Ag₂Ga₂GeO₆ in C2/m, 3 GPa
functional: DFT-HSE06
theoretical energy band gap: 2.51 eV

MnSn₄ in Im3̄m
functional: DFT-HSE06
theoretical energy band gap: 0.00 eV

Mg₂ZnO₃ in P6̄m2
functional: PBEsol+U
theoretical energy band gap: 2.14 eV

HfSi in Pnma, fixed TiSi cell
functional: DFT (LDA)
theoretical energy band gap: 0.00 eV

YHf2Rh3 in P4/mmm
functional: MS-B86bl
theoretical energy band gap: 0.00 eV

PtPbS₂Se in C2/m, fixed PtGeS₂Se cell
functional: rVV10
remark: doubtful: a control may not isolate what it is meant to, or may not be quite as described
theoretical energy band gap: 0.00 eV

MgYNi₂Ga₂ in P3̄m1
functional: DFT-HSE06
theoretical energy band gap: 0.00 eV

Ga₄PAs₃ in I4̄2m, fixed Al₄PAs₃ cell
functional: DFT-HSE06
theoretical energy band gap: 1.65 eV
experimental value: Ga4PAs3 (alloy, F-43m): band gap = 1.72 eV (film, photoluminescence)

HfTi2S4Se2 in P-3m1
functional: rVV10
theoretical energy band gap: 0.00 eV

Mg₃CdO₄ in Imm2, fixed Mg₃ZnO₄ cell
functional: AM05
theoretical energy band gap: 2.09 eV

In₄Al₃P₆As in R3m
functional: HSE12
theoretical energy band gap: 2.07 eV

CaZnSi2N4 in I-4
functional: B3PW91
theoretical energy band gap: 4.47 eV

ScYN₂ in Pmmm
functional: DFT-HSE06
theoretical energy band gap: 0.99 eV

Cd₄Zn₂SeS₃Te₂ in C2
functional: SCAN+rVV10
theoretical energy band gap: 0.87 eV

NaSbSe2 in R-3m, +0.75% biaxial strain in the (11-20) plane
functional: Hartree-Fock
theoretical energy band gap: 5.76 eV
experimental value: unstrained NaSbSe2 (Fm-3m): band gap = 1.3 eV (298 K, approximate)

Sn₃Si₆C in Imm2, 2 GPa
functional: DFT-r2SCAN
theoretical energy band gap: 0.00 eV

SeTe₂ in P1, -0.5% (001) biaxial strain
functional: rVV10
theoretical energy band gap: 0.20 eV

rocksalt BaO
functional: PBEsol+D3(BJ)
theoretical energy band gap: 1.85 eV
experimental value: band gap = 3.9 eV

HfPt₂Se₆ in R3̄
functional: HSE06+D3(BJ)
theoretical energy band gap: 1.02 eV

Na₂CdZrO₄ in I4̄
functional: optB86b-vdW
theoretical energy band gap: 2.64 eV

CaPd₂Zn₂ in Fmmm
functional: DFT-PBEsol
theoretical energy band gap: 0.00 eV

AlPSiSe in P3m1
functional: HSE06+D3(BJ)
theoretical energy band gap: 1.46 eV

InTe in C2/m
functional: evGW@r²SCAN
theoretical energy band gap: 1.14 eV
experimental value: InTe (I4/mcm): band gap = 0.22 eV (polycrystal, optical absorption)

Ta₂As in P6̄2m
functional: DFT-HSE06
theoretical energy band gap: 0.00 eV

Sc3AlN4 in Pm-3m, +1.5% biaxial strain in the (001) plane
functional: HSE12s
theoretical energy band gap: 1.60 eV

CaAl₂B₂O₇ in R32
functional: HSEsol
theoretical energy band gap: 6.43 eV

Ru₂Rh₄In₅Ga in I4mm, +1% uniaxial strain parallel to [110]
functional: DFT-PBEsol
theoretical energy band gap: 0.00 eV

SrPd₂Al in Pmmn
functional: r²SCAN+rVV10
theoretical energy band gap: 0.00 eV

La₂AgAu in Amm2
functional: DFT-PBEsol
theoretical energy band gap: 0.00 eV

BiSeO in I4/mmm, -1% uniaxial strain parallel to [001]
functional: SCAN+rVV10
theoretical energy band gap: 0.50 eV

Sn₂SO₂ in Cm
functional: GW (G0W0@HSE06)
theoretical energy band gap: 2.71 eV

Sr2Ta2O7 in Cmcm, +2.25% shear strain between [100] and [001]
functional: GW (G0W0@PBEsol)
theoretical energy band gap: 4.64 eV
experimental value: unstrained Sr2Ta2O7 (Cmcm): band gap = 4.6 eV